When orthorhombic Fe$_{2}$Ni$_{3}$Pt$_{4}$ (No. 42) is calculated with PBEsol, the cell volume per atom is 12.8 Å^3/atom.
When monoclinic CdAl$_{4}$P$_{4}$S (No. 8) is calculated with PET-OMAD-S (machine-learned potential), the cell volume per atom is 21.1 Å^3/atom.
When Ca2CdSb2 (Pnma) is measured, the volume is 29.25 Å³/atom (120 K, diffraction). When Ca2CdSb2 (Pnma) is calculated with SevenNet-l3i5+D3(BJ) (machine-learned potential), the cell volume per atom is 28.2 Å^3/atom.
We ran PBEsol on monoclinic IrCo$_{4}$Ni (No. 5) and found that its cell volume per atom is 11.1 Å^3/atom.
We ran N12 on orthorhombic PdCu$_{3}$Ag$_{5}$ (No. 44) and found that its cell volume per atom is 15.1 Å^3/atom.
We ran PBEsol on tetragonal HfZrTi$_{2}$O$_{8}$ (No. 89) and found that its cell volume per atom is 10.4 Å^3/atom.
When trigonal LiRhSe$_{2}$ (No. 164) is calculated with PBEsol, the cell volume per atom is 17.5 Å^3/atom.
We ran r2SCAN on Ba2Au2Sn (Immm) and found that its cell volume per atom is 30.5 Å^3/atom.
We ran PBEsol on tetragonal Au$_{4}$GaSnSb$_{2}$ (No. 139) and found that its cell volume per atom is 21.8 Å^3/atom.
We ran r2SCAN+D3(BJ)-ATM on monoclinic Zr$_{8}$N$_{3}$O$_{2}$ (No. 12) and found that its cell volume per atom is 14.7 Å^3/atom.
When monoclinic Hg$_{6}$Zn$_{3}$Cd$_{3}$Se$_{4}$Te$_{8}$ (No. 5) is calculated with Stillinger-Weber (force field), the cell volume per atom is 30.3 Å^3/atom.
We ran r2SCAN on orthorhombic RbBa$_{2}$BiO$_{5}$ (No. 71) and found that its cell volume per atom is 19.1 Å^3/atom.
We ran r2SCAN on Co4InSn4Pb3 (Amm2) and found that its cell volume per atom is 19.0 Å^3/atom.
We ran r2SCAN on rhombohedral Zr$_{3}$N (No. 167) and found that its cell volume per atom is 18.3 Å^3/atom.
When SrLa2ZrO6 (R3) is calculated with SevenNet-l3i5 (machine-learned potential), the cell volume per atom is 16.5 Å^3/atom.
We ran MACE-MPA-0 (machine-learned potential) on Ta5Mo4 (I4/mmm) and found that its cell volume per atom is 17.0 Å^3/atom.